{"compound": "ordered InP0.6As0.4", "space_group": "Cm", "method": "PBEsol", "energy of formation [eV per atom]": -0.20}
{"compound": "NaMoSO", "space_group": "R3m", "method": "r2SCAN+rVV10", "remark": "doubtful: it includes the strain energy of another functional's geometry", "energy of formation [eV per atom]": -1.29}
{"compound": "A15 Nb3Sn", "space_group": "Pm-3n", "method": "AM05", "energy of formation [eV per atom]": -0.23, "measured": "NbSn0.3333 (alloy, Pm-3n): formation enthalpy -21.59 kJ/mol, or -0.1678 eV/atom (298 K, Knudsen effusion mass spectrometry at high temperature)"}
{"compound": "C1 N2 Nb1 Zr2", "space_group": "Imm2", "method": "PBEsol", "energy of formation [eV per atom]": -1.45}
{"compound": "ScNbB2", "space_group": "Pmn21", "method": "PBE", "energy of formation [eV per atom]": -0.62}
{"compound": "Cl2 Mg1 Na4 Te2", "space_group": "I4/mmm", "method": "PBE", "energy of formation [eV per atom]": -1.19}
{"compound": "lithium copper oxide LiCuO", "space_group": "I4/mmm", "method": "MACE-MPA-0 (machine-learned potential)", "energy of formation [eV per atom]": -1.29, "measured": "formation enthalpy -391.9 kJ/mol (powder, 298 K, oxide melt drop solution calorimetry)"}
{"compound": "Ge1 Hf1 O4", "space_group": "Pmn2_1", "method": "PBE", "remark": "doubtful: it includes the strain energy of another functional's geometry", "energy of formation [eV per atom]": -2.39}